First-principles data

C4H5N2O3P (P21/c) (pressurized to 4 GPa) was studied in r2SCAN+D3(BJ), where its longest N–neighbour distance in the first coordination sphere equals 1.341 angstrom and its (V − V0)/V0 equals -17.37 %. HfTi2Cu4Si4 (Imm2) (biaxially strained by +1% in the (010) plane) was studied in r²SCAN, where its longest Cu–neighbour distance in the first coordination sphere equals 2.457 angstrom and its (010) out-of-plane strain equals -0.860 %. Within HSE, MgZn3STe3 (Amm2) (+1% uniaxial strain along [100]) is found to have a unit-cell edge length a of 4.316 angstrom, a unit cell dimension b of 8.555 angstrom, a unit cell dimension c of 12.04 angstrom, a density ρ of 4.745 g/cc, a nearest-neighbor distance averaged over all atoms of 2.561 angstrom and a shortest center-to-vertex distance in the Zn coordination polyhedron of 2.425 angstrom. Within HSE, HfTiZr2Ni2Si6 (Cm) is found to have a N(E) within ~0.4 eV of EF of 0.411 states/eV per atom. Sr2NiO4 (Fd-3m) was studied in r²SCAN, where its volume per atom equals 15.3 A^3/atom. Within GGA-PBEsol, V6GaRh (Pm-3) is found to have a ΔEf of -0.29 eV atom⁻¹. MgSiB4 (Cmmm) was studied in MACE-MPA-0 (machine-learned potential), where its volume per atom equals 8.9 A^3/atom. HfCo6Ge6 (P6/mmm) (biaxially strained by -0.8% in the (10-10) plane) was studied in r²SCAN, where its N(E) within ~0.4 eV of EF equals 0.556 states/eV per atom, its strain energy per atom equals 2.249 meV atom⁻¹ and its average of the two in-plane principal stresses (tension taken as positive) equals -3.576 GPa. Y3InAlN5 (R3m) was studied in revTPSS, where its volume per atom equals 13.0 A^3/atom. W2MoCo3 (Pmm2) (pressurized to 3 GPa) was studied in HSE, where its calculated E_gap equals 0.00 eV. Within rVV10, FePt2Mn (Pmmm) (remark: not the ground state) is found to have a frequency of the lowest Γ-point optical mode (negative values denote imaginary frequencies) of 82.50 cm^-1. 3R-molybdenum disulfide ([1-100]–[0001] shear strain: +4.5%) was studied in non-SCC DFTB+LJ (tight binding), where its directionally averaged hole effective mass (harmonic mean) equals 0.741 m₀. In the lab, unstrained MoS2 (2H, P63/mmc) shows a hole mass of 0.8 m_e (in the basal plane, 20 K, ARPES). Within HSEsol, NbCoCu4 (F-43m) ((001) biaxial strain, ε∥ = +3%, ε⊥ = 0) is found to have a calculated E_gap of 0.00 eV. HfSnS2Te2 (P-3m1) (biaxially strained by +1% in the (0001) plane) was studied in r2SCAN+D3(BJ), where its volume per atom equals 26.7 A^3/atom. Within rVV10, Pb3CdSSe3 (Imm2) is found to have a directionally averaged hole effective mass (harmonic mean) of 0.236 m₀. Within LDA, B19 WIr (Pmma) is found to have a N(E) within ~0.2 eV of EF of 0.623 states/eV per atom and an average electron speed at the Fermi level of 5.497 10⁵ m/s.